Computed values

C54-TiSi2, -3% isotropic strain within the (010) plane | DFT (r2SCAN) | cell volume per atom: 13.2 Å³/atom; vs experimental value: unstrained TiSi2 (Fddd): volume 14.14 Å³/atom (diffraction)
matlockite-type BaFCl | DFT (LDA) | cell volume per atom: 21.8 Å³/atom; vs experimental value: volume 23.56 Å³/atom (diffraction)
GaAlAs2 (P3m1), under 20 GPa | DFT (LDA) | calculated electronic band gap: 0.97 eV
Sc3Al (P63/mmc) | DFT (PBE) | mass per unit volume: 3.091 g/cm^3 | average nearest-neighbor distance ⟨dNN⟩: 3.065 Å | a-axis length: 6.313 Å | cell length c: 5.039 Å | mean distance d_avg of the 12 nearest atoms from the Sc site: 3.139 Å
Zr3Ti4N7 (R3m) | DFT (PBE) | density of states within about 0.4 eV of the Fermi energy: 0.397 states/eV per atom
In3AlSb4 (Pmm2), -1.5% isotropic strain within the (100) plane | PBE0 | calculated lowest direct band-gap energy E_dir: 1.502 eV
BiSbSe3 (Pnma) | r2SCAN+D4 | cell volume per atom: 28.3 Å³/atom
Tm2CoPbGe (C2/m) | DFT (PBE) (remark: 4f levels left out) | calculated band gap on the k-point mesh, which may exceed the true gap (0 if below 0.1 eV): 0.00 eV